tetragonal CoNi4Si10 in I4/mmm, ε_[100] = -2%, uniaxial / GFN1-xTB (tight binding) / cell volume per atom 14.7 Å³ per atom
CoCuAl in F-43m / SCAN / total magnetic moment per atom 0.53 μ_B/atom
tetragonal NiWNb2Mo4 in P4/mmm, (001)-plane biaxial strain: +1.5%, cell clamped out of plane / DFT (PBE) / mean nearest-neighbour (NN) spacing 2.765 angstrom / d_min(W–first shell) 2.761 angstrom / distance from W to its farthest first-shell neighbor 2.761 angstrom
trigonal Gd2O2Se in P-3m1, ε_[0001] = +0.75%, uniaxial / SevenNet-l3i5+D3(BJ) (machine-learned potential) / cell volume per atom 17.8 Å³ per atom [measured: unstrained Gd2O2Se (P-3m1): volume = 17.81 Å³/atom (diffraction)]
PbSiGe2 in P3m1, -1.6% uniaxial strain along [1-100] / RPBE (remark: doubtful: the k-mesh, or the interpolation on it, may be too coarse) / DOS within ~0.2 eV of E_F 0.133 states/eV per atom
trigonal GaBP2 in P-3m1 / rVV10 (remark: doubtful: it relaxed to a cell whose proportions differ from the given one's by over 8%) / DOS within ~0.2 eV of E_F 0.372 states/eV per atom
monoclinic MgH2TeO5 in C2/c / SevenNet-l3i5 (machine-learned potential) / compression modulus 38 GPa
hexagonal TaMoS4 in P-6m2 / rev-vdW-DF2 / lattice parameter along the a axis 3.245 angstrom / c-axis length 12.24 angstrom / density ρ 6.023 g/cm^3 / mean nearest-neighbour (NN) spacing 2.443 angstrom / d_min(Ta–first shell) 2.459 angstrom / distance from Ta to its farthest first-shell neighbor 2.459 angstrom
trigonal MgMnSe2 in P-3m1 / DFT (PBE) (remark: not the ground state) / m_h* (harmonic average over directions) 0.383 m₀ / highest spin moment of any atom 4.320 μB
rhombohedral Mn2S3 in R-3c / rSCAN (remark: not the ground state; doubtful) / cell volume per atom 18.0 Å³ per atom
hexagonal ZnSnSeTe in P-6m2 / r2SCAN+rVV10 / ΔE_f -0.22 eV atom⁻¹
HfGeSi4N8 in I-4, +1% uniaxial strain along [001] / PET-MAD-S 1.6 (machine-learned potential) / cell volume per atom 10.7 Å³ per atom
tetragonal Ga2AlN3 in I-4m2 / HSE06@PBE / theoretical E_g (direct) 3.774 eV [measured: Ga2AlN3 (alloy, P63mc): band gap = 4.09 eV (film, photoluminescence peak)]
tetragonal BaSnZr2O6 in P4/mmm / DFT (PBEsol) / lowest q = 0 optical phonon frequency ν_opt (minus sign if imaginary) -145.4 cm-1
orthorhombic Pt2NiAg2Cu7 in Pmm2, (001) biaxial strain, ε = +2% / SevenNet-l3i5 (machine-learned potential) / cell volume per atom 13.7 Å³ per atom
orthorhombic Fe2RuPd in Pmmm, in the Fe2CoPd lattice / RPBE / total magnetic moment per atom 1.23 μ_B/atom
tetragonal ordered Ba0.5Sr0.5TiO3 in P4mm, in the SrPbTi2O6 lattice / DFT (PBEsol) / theoretical E_g (direct) 1.896 eV [measured: Ba0.5Sr0.5TiO3 (alloy, Pm-3m): smallest direct gap = 3.96 eV (film, optical transmittance)]
wurtzite AlN in P63mc, +2% uniaxial strain along [11-20] / GW (G0W0@PBE) / theoretical E_g (direct) 5.643 eV [measured: unstrained AlN (P63mc): band gap = 6.02 eV (298 K, direct)]
VCl3, sheet, +1.5% biaxial strain in its plane / DFT (PBEsol) / total magnetic moment per atom 0.50 μ_B/atom
hcp Mn / DFT (PBE) / electronic DOS g(E_F) 1.361 states/eV per atom / ⟨v_F⟩ 3.308 10⁵ m/s
tetragonal LaC2 / DFT (PBE) / lattice parameter along the a axis 3.951 angstrom / c-axis length 6.575 angstrom / density ρ 5.271 g/cm^3 / mean nearest-neighbour (NN) spacing 1.743 angstrom [measured: a = 3.93, c = 6.57 Å (CaC2 type), density = 5290 kg/m³ (CaC2 type)]
trigonal ordered Cd0.8Hg0.2Se in P3m1, ordered P3m1 structure with 10% unlike-atom pairs / DFT-LDA / theoretical band gap 0.00 eV
rhombohedral Ta2MoCo9 in R-3m, ε_[0001] = +1.6%, uniaxial / EAM (force field) / E_strain 2.420 meV per atom / uniaxial stress (+ tensile, − compressive) 3.987 GPa
CsCl-type SnSb in Pm-3m / DFT (PBEsol) / theoretical band gap 0.00 eV [measured: SnSb (phase not stated): band gap = 0 eV (a metal, no gap)]
orthorhombic Sr2LaNbO6 in Pmm2 / DFT (PBEsol) (remark: doubtful) / m_h* (harmonic average over directions) 2.745 m₀
tetragonal SrPbTi2O6 in P4/mmm, (001) biaxial strain, ε = +1% / r2SCAN meta-GGA (remark: doubtful) / m_h* (harmonic average over directions) 1.629 m₀
rhombohedral Ba2LaIrO6 in R-3 / revPBE / DOS within ~0.2 eV of E_F 0.376 states/eV per atom / spin polarization near the Fermi level -92.95 % / highest spin moment of any atom 1.152 μB
tetragonal NiCu in P4/nmm / DFT (PBEsol) (remark: doubtful: it includes the strain energy of another functional's geometry) / ΔE_f 0.03 eV atom⁻¹
InAs / r2SCAN meta-GGA (remark: doubtful: the gap is so narrow that the bands may be crossed or inverted) / theoretical E_g (direct) 0.082 eV [measured: band gap = 0.36 eV (sphalerite, at Γ)]
trigonal ZnCd2S2Se in P3m1 / PET-OMat-S (machine-learned potential) (remark: without LO-TO splitting) / highest phonon wavenumber at q = 0 (without LO–TO splitting) 301 cm-1
rhombohedral In5Au2Sb7 in R3m / DFT (PBE) / DOS within ~0.4 eV of E_F 0.334 states/eV per atom
monoclinic CdSnSi2O7 in C2, (001) biaxial strain, ε = -1.5% / DFT (PBE) / m_h* (harmonic average over directions) 1.892 m₀ / E_strain 3.671 meV per atom / average in-plane stress (tensile positive) -3.023 GPa